DFT-PBE gives Ga2AlAs3 [I-4m2] a cell length a of 4.067 angstrom, a length of lattice vector c of 17.18 angstrom, a density of 4.572 g/cc, a mean nearest-neighbour distance of 2.485 angstrom, a shortest bond length from As to its first coordination sphere of 2.481 angstrom and a distance from As to its farthest first-shell neighbor of 2.492 angstrom.

DFT-PBE gives a 2D sheet of BiHgS2Se an E_vac − E_CBM of 4.23 eV.

DFT (LDA) gives As2PbSi [P3m1] a D(E) averaged from about 0.2 eV below to about 0.2 eV above EF of 0.359 states/eV per atom and a mean Fermi velocity ⟨vF⟩ of 6.317 10⁵ m/s.

DFT-PBE gives LiSiNO [Pca21] (-2.4% uniaxial strain along [010]) a mean atomic volume of 9.9 Å³ per atom.

HSE03 predicts that CdCoF4 [Cmmm] (ferromagnetic (110) sheets with alternating magnetization) has a magnetic moment per atom of 0.00 μ_B/atom.

DFT-PBE gives cubic barium zirconium oxide [Pm-3m] (biaxially strained by -3% in the (001) plane) a lowest zone-center optical phonon frequency (negative if imaginary) of -54.11 cm^-1 and a mean electronic dielectric constant ε∞ of 4.870. In experiments on unstrained BaZrO3 (Pm-3m), the electronic permittivity is 4.

HSE03 predicts that Ba2O6SnZr [Fm-3m] has a theoretical VBM–CBM gap of 5.19 eV. When BaZr0.5Sn0.5O3 (alloy, Pm-3m) is measured, the band gap is 4.2 eV (UV-vis diffuse reflectance at room temperature).

DFT-PBE gives Mo3NbW2 [C2/m] (biaxially strained by +0.8% in the (001) plane) a D(E) averaged from about 0.2 eV below to about 0.2 eV above EF of 0.485 states/eV per atom.

DFT (r2SCAN) predicts that ditantalum pentoxide [Cmmm] has a hole effective mass (harmonic mean over directions) of 2.128 m_0.

rigid-ion Morse (force field) predicts that ScAlO3 [R32] has a mean atomic volume of 10.1 Å³ per atom. Experimentally, ScAlO3 (Pnma) has a volume of 9.30 Å³/atom (283 K, diffraction).

PBEsol0 predicts that Pb2ZrTiO6 [I4mm] (+1.5% biaxial strain in the (001) plane) has a theoretical VBM–CBM gap of 3.94 eV.

DFT (LDA) predicts that Ga7AlP3As5 [Cm] (+3% uniaxial strain along [001]) has a theoretical VBM–CBM gap of 0.42 eV.

DFT-PBEsol predicts that Al2InN4Y [Pmmm] has a cell length a of 3.181 angstrom, a unit-cell edge length b of 4.528 angstrom, a length of lattice vector c of 6.270 angstrom, a density of 5.767 g/cc and a mean nearest-neighbour distance of 2.222 angstrom.

DFT (LDA) gives ordered In0.4Ga0.6N [R3m] (remark: doubtful: the gap is so narrow that the bands may be inverted) an electron effective mass of 0.06 m_0.

r2SCAN+D3(BJ) predicts that SiYb [Cmcm] (under uniaxial strain of +1.6% in the [100] direction) (remark: 4f levels left out) has a theoretical VBM–CBM gap of 0.00 eV.

PET-OMat-S (machine-learned potential) predicts that chalcopyrite AgInSe2 [I-42d] (+2% biaxial strain in the (001) plane) has an E(ε) − E(0) of 2.887 meV/atom and a mean in-plane stress (negative in compression) of 0.767 GPa.

DFT-PBEsol predicts that B2 RuAl [Pm-3m] (-1.5% biaxial strain in the (001) plane) has a density of 8.193 g/cc, a mean nearest-neighbour distance of 2.565 angstrom, a shortest bond length from Ru to its first coordination sphere of 2.565 angstrom, a distance from Ru to its farthest first-shell neighbor of 2.565 angstrom and a strain perpendicular to the (001) plane of 1.467 %. Experimentally, unstrained RuAl (CsCl type (B2), Pm-3m) has a density of 7.87 g/cm³ (theoretical density).

DFT-PBEsol predicts that LiNbO3-type manganese metastannate (biaxially strained by -2% in the (0001) plane) has a strain perpendicular to the (0001) plane of 2.314 %.

DFT (LDA) predicts that NbO5Ta [Pmn21] has a distance from Nb to its farthest first-shell neighbor of 2.198 angstrom.

DFT-PBE gives sodium trifluorozincate [Cmcm] (pressurized to 16 GPa) a cell length a of 2.958 angstrom, a unit-cell edge length b of 9.488 angstrom, a length of lattice vector c of 7.254 angstrom, a density of 4.744 g/cc, a mean nearest-neighbour distance of 2.033 angstrom and an average distance from the Na site to its 6 nearest neighbors of 2.251 angstrom.

r2SCAN+rVV10 gives LiCdP [F-43m] (on the lattice of LiZnP) a hole effective mass (harmonic mean over directions) of 0.230 m_0.

MACE-MPA-0 (machine-learned potential) predicts that Ba4O10Ti3 [Cmce] (under uniaxial strain of -2.4% in the [010] direction) has an E(ε) − E(0) of 4.935 meV/atom and a uniaxial stress (tension positive) of -4.753 GPa.

MACE-MPA-0+D3(BJ) (machine-learned potential) predicts that HfO6Pb2Ti [P4mm] (under uniaxial strain of +1% in the [001] direction) has an E(ε) − E(0) of 0.396 meV/atom and a uniaxial stress (tension positive) of 0.885 GPa.

DFT-PBEsol gives SSiSr3 [P3m1] (pressurized to 2 GPa) a mean atomic volume of 30.0 Å³ per atom.